Pb<sub>2</sub>Mg<sub>2</sub>SSe<sub>3</sub> [P4mm, no. 99], at a pressure of 3 GPa
functional: PBEsol
mean atomic volume: 23.0 Å3/atom

BaSrCoVO6 [F-43m]
functional: PBEsol
mean atomic volume: 11.2 Å3/atom

B1 yttrium monotelluride
functional: rSCAN
mean atomic volume: 29.2 Å3/atom
lab value: volume = 28.57 Å³/atom (diffraction)

In4N2AsSb [P-4m2]
functional: r2SCAN
mean atomic volume: 22.7 Å3/atom

Al<sub>2</sub>B<sub>4</sub>As<sub>3</sub>PSb<sub>2</sub> [Cm, no. 8], +3% axial strain in the [010] direction
functional: HSE06
mean atomic volume: 18.1 Å3/atom

Fe<sub>7</sub>Co<sub>5</sub>PtNi [P4mm, no. 99], at a pressure of 20 GPa
functional: PBEsol
mean atomic volume: 10.5 Å3/atom

LiF<sub>2</sub>H [R-3m, no. 166]
functional: PET-OMAD-S (machine-learned potential)
mean atomic volume: 8.5 Å3/atom

VSn<sub>2</sub>TaTe<sub>7</sub>Se [Pm, no. 6]
functional: r²SCAN+D3(BJ)
mean atomic volume: 29.1 Å3/atom

Y<sub>2</sub>IrPd<sub>3</sub> [R-3m, no. 166], at a pressure of 8 GPa
functional: HSE06
mean atomic volume: 17.5 Å3/atom

TiNiAl<sub>6</sub> [C2, no. 5], -2.4% axial strain in the [100] direction
functional: HSE06
mean atomic volume: 14.7 Å3/atom

C4H8N2O2Se [P-1], +1.5% uniaxial strain along [010]
functional: r²SCAN+rVV10
mean atomic volume: 9.5 Å3/atom

BaPb<sub>2</sub>P<sub>2</sub>O<sub>8</sub> [R3m, no. 160]
functional: SevenNet-l3i5+D3(BJ) (machine-learned potential)
mean atomic volume: 14.3 Å3/atom

γ-Ti3O5 [C2/c]
functional: PBEsol
mean atomic volume: 10.5 Å3/atom
lab value: volume = 10.68 Å³/atom (300 K, diffraction)

V<sub>6</sub>MoFe [Pm-3, no. 200]
functional: PBEsol
mean atomic volume: 13.0 Å3/atom

Cd<sub>2</sub>Hg<sub>4</sub>S<sub>3</sub>Se<sub>3</sub> [Cm, no. 8], (100) biaxial strain, ε = -0.8%
functional: PBEsol
mean atomic volume: 26.9 Å3/atom

K<sub>2</sub>NaYb<sub>3</sub>S<sub>6</sub> [C2/m, no. 12]
functional: PBEsol
mean atomic volume: 23.6 Å3/atom

LaYSn<sub>2</sub>Sb<sub>2</sub>O<sub>12</sub> [P31m, no. 157]
functional: PET-MAD-S 1.6 (machine-learned potential)
mean atomic volume: 13.9 Å3/atom

NbPt<sub>6</sub>Sn [P4/mmm, no. 123]
functional: optB88-vdW
mean atomic volume: 16.5 Å3/atom

Au<sub>7</sub>Ag<sub>2</sub>In<sub>2</sub> [Immm, no. 71]
functional: PBEsol
mean atomic volume: 18.4 Å3/atom

PtIrCu<sub>2</sub>Al<sub>6</sub> [P3m1, no. 156]
functional: GAM
mean atomic volume: 15.5 Å3/atom

RhCo<sub>3</sub>C [Pm-3m, no. 221]
functional: SCAN+rVV10
remark: doubtful
mean atomic volume: 10.6 Å3/atom

BaCdSb<sub>2</sub> [P4/nmm, no. 129]
functional: PBEsol
mean atomic volume: 30.7 Å3/atom

Ba<sub>2</sub>PtCuAl<sub>4</sub> [Amm2, no. 38]
functional: r2SCAN
mean atomic volume: 24.1 Å3/atom

CsIn<sub>3</sub> [I-4m2, no. 119], -1% axial strain in the [001] direction
functional: PBEsol
mean atomic volume: 34.1 Å3/atom
lab value: unstrained CsIn3 (I-4m2): volume = 34.77 Å³/atom (diffraction)

cadmium sulfide [P6<sub>3</sub>mc, no. 186]
functional: PBEsol
mean atomic volume: 24.8 Å3/atom
lab value: CdS (F-43m): volume = 24.81 Å³/atom (diffraction)

MgBeHg<sub>4</sub>S<sub>6</sub> [Cm, no. 8]
functional: HSE06
mean atomic volume: 23.0 Å3/atom

LaY<sub>3</sub>Co<sub>2</sub>In<sub>2</sub> [Cm, no. 8], (001) biaxial strain, ε = -1%
functional: PBEsol
mean atomic volume: 23.3 Å3/atom

Nb<sub>2</sub>CoNi<sub>2</sub>Si<sub>4</sub> [P3m1, no. 156]
functional: HSE06
mean atomic volume: 14.4 Å3/atom

B2 YZn [Pm-3m]
functional: PBEsol
mean atomic volume: 21.8 Å3/atom
lab value: volume = 22.56 Å³/atom (diffraction)

Au<sub>2</sub>Pt<sub>7</sub> [P-31m, no. 162]
functional: HSE06
mean atomic volume: 15.6 Å3/atom

PbMn<sub>6</sub>Te<sub>7</sub> [R3m, no. 160]
functional: PBEsol
remark: doubtful
mean atomic volume: 31.9 Å3/atom

C<sub>4</sub>N<sub>5</sub>Se<sub>3</sub> [P-1, no. 2], (001) biaxial strain, ε = -2%
functional: r²SCAN+rVV10
mean atomic volume: 14.0 Å3/atom